PBE+D3(BJ) predicts that a two-dimensional structure of WS2 (P63/mmc) (3 layers thick) has an energy of cleavage of 0.58 J/m^2.

DFT-r2SCAN gives GaAlAs2 (P3m1) a lattice parameter a of 4.000 angstrom and a c-axis length of 19.77 angstrom.

DFT (LDA) gives the CsTlClI(110) surface (P4mm) (slab thickness = 13.7 Å) (remark: doubtful: it includes the strain energy of another functional's geometry) a γ_surf of 0.13 J/m^2.

PET-MAD-S 1.6 (machine-learned potential) predicts that the WMoB4(11-20) surface (R3m) (slab thickness = 6.0 Å) has a γ_surf of 2.95 J/m^2.

r2SCAN+rVV10+SOC gives a neutral Re-on-Mo antisite (site 1 of 3) in Mo3ReS7Te (P3m1) (36-atom cell, from the pure elements) (remark: doubtful: it includes the strain energy of another functional's geometry) a defect formation energy of 2.00 eV.

r2SCAN+D3(BJ) predicts that a two-dimensional structure of BiSb3Se4Te2 (Pm) (2 layers thick) has an average electron effective mass of 0.14 m_0.

DFT (LDA) predicts that the Nb2Mn(0001) surface (P-3m1) (slab thickness = 5.7 Å) (remark: doubtful) has a DOS within ~0.2 eV of EF of 1.126 states/eV per atom.

AM05 gives the GeNiSi(110) surface (F-43m) (slab thickness = 9.9 Å) a DOS within ~0.2 eV of EF of 0.348 states/eV per atom.

DFT-PBE predicts that V2HfMoO8 (Cmmm) has a lattice parameter a of 6.627 angstrom, a lattice parameter b of 6.652 angstrom and a c-axis length of 6.043 angstrom.

DFT-PBEsol gives Mg-site Bi (Bi_Mg) in MgCdTe2 (P-4m2) (substituted fraction x = 1/8) a largest single-site spin moment (m_max) of 0.191 μB.

LAK predicts that the SnPbSeTe(100) surface (P4/nmm) (slab thickness = 4.4 Å) has a valence band maximum below the vacuum level of 4.66 eV.

DFT-PBE predicts that Cd2SSe (R3m) has a calculated largest energy gap near the Fermi level of 0.891 eV and a calculated gap between the highest occupied and lowest unoccupied levels of 0.891 eV.

DFT (LDA) predicts that Pd (Fm-3m) has a V/N of 14.1 Å³/atom. As measured, Pd (Fm-3m) has a volume of 14.75 Å³/atom (diffraction).

DFT-r2SCAN gives a neutral Ge monovacancy (V_Ge) in MoGeSi (I4mm) (27-atom simulation cell) a DOS within ~0.4 eV of EF of 0.383 states/eV per atom.

DFT-PBE predicts that Mg substituting for Mn in Heusler Ni2MnSn (Fm-3m) (25% Mg) has a DOS within ~0.4 eV of EF of 0.587 states/eV per atom, a spin polarization near the Fermi level of -17.39 %, a total spin moment per cell of 11.59 μB and a largest single-site spin moment (m_max) of 3.418 μB.

rigid-ion Morse (force field) gives TiGeO4 (P63mc) (remark: doubtful: the cell and its end members may not have kept one structure) a formation energy referenced to the P63/mmc phases of TiO2 and GeO2 of 0.754 meV atom⁻¹.

revPBE predicts that a neutral Ba monovacancy (V_Ba) (10-fold site) in Ba3TiMoO8 (R3m) (26-atom cell, chemical potentials of the pure elements) (remark: doubtful: it includes the strain energy of another functional's geometry) has a defect formation energy of 8.04 eV.

PET-OMat-S (machine-learned potential) gives the Y2Ni2BiSb(11-20) surface (R3m) (slab thickness = 9.1 Å) a γ_surf of 1.12 J/m^2.

DFT-PBE gives neutral antisite Ni on the Al sublattice (Ni_Al) in NiCuAl2 (P4/mmm) (32-atom simulation cell) a mean outward relaxation of the nearest neighbours around the defect of -0.019 angstrom and a maximum displacement of a host atom from its unrelaxed position of 0.163 angstrom.

DFT (LDA) predicts that the WC-type MoP(11-20) surface (slab thickness = 11.3 Å) has a DOS within ~0.2 eV of EF of 0.756 states/eV per atom.

rVV10 predicts that ScSnGeSbSeS4 (P3m1) has a mass per unit volume of 4.389 g/cm³, an average nearest-neighbour interatomic distance of 2.728 angstrom, a lattice parameter a of 3.945 angstrom, a c-axis length of 15.87 angstrom, a mean separation ⟨d⟩ between selenium and its 3 closest neighbors of 2.662 angstrom and a mean separation ⟨d⟩ between sulfur and its 3 closest neighbors of 2.749 angstrom.

SCAN predicts that the zinc-blende GaP(110) surface (F-43m) (slab thickness = 3.8 Å) (remark: doubtful: it includes the strain energy of another functional's geometry) has a γ_surf of 0.73 J/m^2. Measurements on the (110) surface of GaP (F-43m) find a surface energy of 0.94 J/m² ((110) face, fracture energy, fracture experiments).

PET-OMAD-S (machine-learned potential) gives the (111) surface of In (Im-3m) (18.7 Å film) a γ_surf of 0.47 J/m^2. In the lab, In (phase not stated) shows a mean surface energy of 0.674 J/m² (high temperature, printed temperature unit doubtful).

DFT (LDA) gives the AlBN2(11-20) surface (P3m1) (slab thickness = 8.6 Å) a calculated smallest valence-to-conduction band gap at the same k-point of 2.660 eV.